formula & symmetry & system & method & remark & highest optical phonon frequency at Γ [cm^-1] & lab value \\
\hline
L10 NiFe & P4/mmm & - & DFT-r2SCAN & without LO-TO splitting & 304 & - \\
low quartz (SiO$_{2}$) & - & (0001) biaxial strain, ε = +1% & DFT-PBEsol & without LO-TO splitting & 1143 & unstrained SiO2 (P3221): highest zone-centre phonon 1157 cm⁻¹ (1.5 K, infrared reflectivity fit) \\
KTlAl$_{2}$Cl$_{8}$ & Cmmm & - & DFT-PBEsol & without LO-TO splitting & 388 & - \\
Pb2HfNbO6 & P4/mmm & - & DFT-PBEsol & without LO-TO splitting & 685 & - \\